DFT results

We ran PET-OMAD-S (machine-learned potential) on Y2CdS4 in I-42d and found that its compression modulus is 42 GPa.
When SrFeNO2 in P4/mmm is calculated with PBE, the cell parameter a is 3.996 angstrom, the lattice parameter c is 3.593 angstrom, the crystallographic density D_x is 5.483 g/cm^3 and the average nearest-neighbour interatomic distance is 2.055 angstrom.
We ran PBE on Sc5N4P in C2/m (-1% axial strain in the [010] direction) and found that its atomic volume is 13 Å3/atom.
When Ge4SSe2Te in Pm (ε_biax = +2% in the (001) plane) is calculated with GW (G0W0@PBE), the calculated minimum direct band gap is 1.111 eV.
When PbTe (Fm-3m) is measured, the volume is 33.36 Å³/atom (120 K, diffraction). When B1 PbTe is calculated with PBEsol, the atomic volume is 33 Å3/atom.
We ran optB86b-vdW on CuZr in Cmcm (-1.5% biaxial strain in the (100) plane) and found that its calculated band-gap energy is 0.0 eV.
In experiments on AgMn3N (Pm-3m), the volume is 12.99 Å³/atom (diffraction). When AgMn3N in P-4m2 is calculated with PBEsol, the atomic volume is 12 Å3/atom.
We ran PBEsol on VTaC2 in P4/mmm and found that its crystallographic density D_x is 10.60 g/cm^3, its average nearest-neighbour interatomic distance is 2.153 angstrom, its cell parameter a is 3.052 angstrom, its lattice parameter c is 4.305 angstrom and its average of the 6 shortest interatomic distances from the C site is 2.156 angstrom.